mercurous sulfate (Hg2SO4) in P2/c, No. 13 by vdW-DF2 → lattice constant a 6.473 Å, lattice constant b 4.601 Å, lattice constant c 8.761 Å, cell angle β 92.77 degrees; vs measured: a = 6.277, b = 4.429, c = 8.36 Å (single crystal, 295 K, single-crystal X-ray diffraction, on the paper's own axes)
TbN in Fm-3m by optB86b-vdW → lattice constant a 4.916 Å; vs measured: a = 4.933 Å (NaCl type)